{"compound": "LiGaS2", "system": "thin (11-20)-oriented layer, film thickness ~8 Å, plane indexed on the ordered lattice", "method": "PBE0@PBE", "calculated minimum direct band gap [eV]": 3.962}
{"compound": "(100)-oriented Zn2CdS3 surface", "space_group": "Cmc2_1, orthorhombic", "system": "11.9 Å thick film", "method": "PBEsol", "calculated minimum direct band gap [eV]": 2.150}
{"compound": "GaAlN2", "system": "(100) film, about 10 Å thick ({11-20} on the underlying hexagonal axes), with Sb for the outermost Al", "method": "TPSS", "calculated minimum direct band gap [eV]": 2.384}
{"compound": "Sb2Se3", "space_group": "Pnma, orthorhombic", "lab value": "smallest direct gap 1.17 eV (orthorhombic, 298 K)", "method": "RPBE+D3", "calculated minimum direct band gap [eV]": 0.882}
{"compound": "In2TeSe", "space_group": "R3m, rhombohedral", "system": "two-dimensional (2D) nanosheet, 2 monolayers", "method": "PBE0@PBE", "calculated minimum direct band gap [eV]": 2.017}
{"compound": "(11-20)-oriented InGaAl2P4 surface", "space_group": "P3m1, trigonal", "system": "3.9 Å thick film", "method": "HSE06@PBE", "calculated minimum direct band gap [eV]": 2.909}
{"compound": "(11-20)-oriented InGaAlAs3 surface", "space_group": "P3m1, trigonal", "system": "8.3 Å thick film", "method": "r²SCAN+D3(BJ)", "calculated minimum direct band gap [eV]": 1.529}
{"compound": "(100)-oriented YSc2InN4 surface", "space_group": "I-4m2, tetragonal", "system": "6.9 Å thick film", "method": "PBEsol", "calculated minimum direct band gap [eV]": 0.870}
{"compound": "rutile TiO2", "space_group": "P42/mnm", "system": "(110) surface, 9.7 Å film", "lab value": "bulk TiO2 (rutile, P42/mnm): smallest direct gap 3.2 eV", "method": "HSE03", "calculated minimum direct band gap [eV]": 2.643}
{"compound": "(10-10)-oriented HfTiC2 surface", "space_group": "R-3m, rhombohedral", "system": "3.7 Å thick film", "method": "PBE", "calculated minimum direct band gap [eV]": 0.494}
{"compound": "HfZrS2Se2", "space_group": "Cm", "system": "sheet, 2 layers", "method": "PBE+D3(BJ)", "calculated minimum direct band gap [eV]": 0.548}
{"compound": "AlCl3", "space_group": "C2/m, monoclinic", "system": "two-dimensional (2D) nanosheet, 4 monolayers", "method": "PBE+rVV10L", "calculated minimum direct band gap [eV]": 5.317}
{"compound": "SnGeSi4", "space_group": "Imm2, orthorhombic", "method": "WC", "remark": "doubtful: the gap is so narrow that the bands may be crossed or inverted", "calculated minimum direct band gap [eV]": 0.315}
{"compound": "ZnWO4", "space_group": "C2/c, monoclinic", "method": "r²SCAN0", "calculated minimum direct band gap [eV]": 5.813}
{"compound": "BiSb3Se4Te2", "space_group": "Pm, monoclinic", "system": "two-dimensional (2D) nanosheet, 2 monolayers", "method": "HSE06@PBE", "calculated minimum direct band gap [eV]": 0.854}
{"compound": "(100)-oriented Sr4As2O surface", "space_group": "I4/mmm, tetragonal", "system": "4.9 Å thick film", "method": "PBE+D4", "calculated minimum direct band gap [eV]": 0.845}
{"compound": "InTe", "space_group": "R3m", "system": "sheet, 2 layers", "lab value": "InTe (P63/mmc): band gap 2.1 eV (film, 1 layer, scanning tunnelling spectroscopy)", "method": "LDA", "calculated minimum direct band gap [eV]": 1.059}
{"compound": "ε-GaSe", "system": "two-dimensional (2D) nanosheet, 1-layer slab", "lab value": "bulk GaSe (P-6m2): smallest direct gap 2.13 eV (10 K, quoted from Cingolani 1988)", "method": "PBE+D3(BJ)", "calculated minimum direct band gap [eV]": 2.164}
{"compound": "(11-20)-oriented Ga2S3 surface", "space_group": "R-3c, rhombohedral", "system": "9.3 Å thick film", "lab value": "bulk Ga2S3 (monoclinic, Cc): band gap 3.05 eV (single crystal, 300 K, thermoreflectance)", "method": "PW91", "calculated minimum direct band gap [eV]": 0.661}
{"compound": "NaAgCl2", "space_group": "P4/mmm, tetragonal", "method": "r²SCAN", "calculated minimum direct band gap [eV]": 3.992}
{"compound": "(111)-oriented diamond-cubic Ge surface", "space_group": "Fd-3m, cubic", "system": "16.6-Å-thick slab passivated with hydrogen", "method": "HSE03", "calculated minimum direct band gap [eV]": 0.676}
{"compound": "(010)-oriented YTlBr4 surface", "space_group": "Cmmm, orthorhombic", "system": "10.5 Å thick film", "method": "PBEsol", "calculated minimum direct band gap [eV]": 3.072}
{"compound": "(100)-oriented Rb4PCl surface", "space_group": "Pmn2_1, orthorhombic", "system": "5.3 Å thick film", "method": "PBE", "remark": "doubtful", "calculated minimum direct band gap [eV]": 0.181}
{"compound": "MgSn3O4", "space_group": "Amm2, orthorhombic", "system": "two-dimensional (2D) nanosheet, 2 monolayers", "method": "RPBE+D3", "calculated minimum direct band gap [eV]": 1.899}